Computed values

We ran HSE on Ba3Ca2SnS6 (C2) and found that its calculated band gap is 2.56 eV.

We ran r²SCAN on KGaGeSe3S (P1) and found that its average high-frequency dielectric constant is 5.083 and its mean long-wavelength refractive index is 2.255.

When Cd5S2Se2Te (#160) is calculated with GGA-PBEsol (remark: doubtful), the κL along the c axis at 300 K is 2.532 W/mK.

We ran HSE12+SOC on TlGa3Te4S4 (#1) and found that its calculated band gap is 0.91 eV.

When MnNiIrPt (#47) (in the VNiIrPt lattice) is calculated with HSE, the electronic DOS in a window of about ±0.2 eV centered on the Fermi energy is 0.529 states/eV per atom, the spin polarization around the Fermi energy is 4.72 % and the maximum atom-resolved spin moment is 4.125 μB.

We ran r²SCAN on Sr4GeS5 (#79) (remark: without LO-TO splitting) and found that its highest Γ-point phonon frequency is 276 cm⁻¹.

When Mg2LaTaO6 (#148) is calculated with HSE, the calculated minimum direct band gap is 5.890 eV.

When Mo3In (#223) is calculated with HSE, the cell volume per atom is 16.2 Å³ per atom.

When LaNi2PO (#63) is calculated with PET-MAD-S 1.6 (machine-learned potential), the incompressibility is 135 GPa.

We ran HSE on ScGe2TaO8 (#119) and found that its calculated minimum direct band gap is 5.928 eV.

When SrMnGe (#129) (ε_[001] = -2%, uniaxial) is calculated with GGA-PBEsol, the electronic DOS in a window of about ±0.2 eV centered on the Fermi energy is 0.687 states/eV per atom, the spin polarization around the Fermi energy is -33.84 %, the maximum atom-resolved spin moment is 2.290 μB, the strain energy is 0.887 meV per atom and the uniaxial stress (tension positive) is -0.580 GPa. Measurements on unstrained SrMnGe (P4/nmm) find an ordered moment of 3.29 μB (powder, for Mn, neutron diffraction).

We ran DFT-LDA on Zr4AlN3 (Pm-3m) and found that its cell volume per atom is 13.4 Å³ per atom.

When NiPtCu8 (#83) ((001) biaxial strain, ε∥ = +1.6%, ε⊥ = 0) is calculated with r²SCAN, the strain energy is 6.724 meV per atom and the mean in-plane stress σ∥ (positive = tensile) is 5.481 GPa.

We ran r²SCAN on Nb8Ga (Fmmm) and found that its cell volume per atom is 17.7 Å³ per atom.

We ran HSE on TaAlC2 (#123) (in the HfAlC2 lattice) and found that its calculated band gap is 0.00 eV.

When TiMg (#129) is calculated with HSE (remark: doubtful), the electronic DOS in a window of about ±0.2 eV centered on the Fermi energy is 0.423 states/eV per atom and the Fermi velocity averaged over the Fermi surface is 3.492 10⁵ m/s.

When Si2CSn (Fmm2) is calculated with HSE, the calculated band gap is 0.49 eV.

We ran DFT-LDA on Ba3Au2Cu2As4 (#164) (remark: doubtful: it includes the strain energy of another functional's geometry) and found that its enthalpy of formation is -0.64 eV per atom.

When ZrVIr (#74) is calculated with r²SCAN, the electronic DOS in a window of about ±0.2 eV centered on the Fermi energy is 0.684 states/eV per atom, the direction-averaged ωp is 4.028 eV and the orientationally averaged ρλ figure of merit is 12.54 10⁻¹⁶ Ω m².

We ran GGA-PBEsol on zirconium titanate (ZrTiO4) (#5) ((001) plane strained biaxially by -1.5%) (remark: without LO-TO splitting) and found that its highest Γ-point phonon frequency is 677 cm⁻¹. Measurements on unstrained ZrTiO4 (alloy, Pbcn) find a highest zone-centre phonon of 799 cm⁻¹ (Raman spectroscopy).

We ran PET-MAD-S 1.6 (machine-learned potential) on Cd3Al3SbAs2Se3 (#8) and found that its cell volume per atom is 26.6 Å³ per atom.

We ran PET-OMat-S+D3(BJ) (machine-learned potential) on Ag2HgO4 (#88) and found that its cell volume per atom is 13.1 Å³ per atom.

We ran PBEsol+D3(BJ)-ATM+SOC on Fr2TlInI6 (#225) and found that its stiffness matrix element C44 is 3.61 GPa, its Poisson's ratio (Hill) is 0.338, its vL (polycrystal) is 2.198 km s⁻¹, its isotropic aggregate VS is 1.088 km s⁻¹ and its θD from elastic constants is 103.4 K.

We ran PET-MAD-S 1.6+D3(BJ) (machine-learned potential) on BaAl2Te4 (Cccm) and found that its Voigt–Reuss–Hill shear modulus is 15.26 GPa, its Hill Young's modulus EH is 38.03 GPa, its Poisson's ratio (Hill) is 0.246, its vL (polycrystal) is 3.087 km s⁻¹, its isotropic aggregate VS is 1.791 km s⁻¹ and its θD from elastic constants is 180.9 K.

We ran r²SCAN on YAgTe2 (#19) and found that its enthalpy of formation is -1.10 eV per atom.

We ran HISS on LuPd2Ag (#123) and found that its incompressibility is 121 GPa.

When CuRh3 (#139) is calculated with r²SCAN+rVV10, the enthalpy of formation is 0.03 eV per atom.

When CdHg3Te4 (#115) is calculated with N12, the enthalpy of formation is -0.21 eV per atom.

We ran GGA-PBEsol on sodium gallium hydride (NaGaH4) (#63) and found that its min. optical phonon freq. at Γ (imag. as negative) is 27.65 cm⁻¹, its average high-frequency dielectric constant is 3.104 and its mean long-wavelength refractive index is 1.762.

We ran r²SCAN+D3(BJ) on NbWSSe3 (P3m1) (+1.6% biaxial strain in the (0001) plane) (remark: without LO-TO splitting) and found that its highest Γ-point phonon frequency is 374 cm⁻¹.

We ran r²SCAN on SrTa2S5O (#8) (ε_[001] = -1%, uniaxial) and found that its calculated minimum direct band gap is 1.648 eV.

We ran EAM (force field) on CoAl4 (#139) and found that its cell volume per atom is 15.5 Å³ per atom.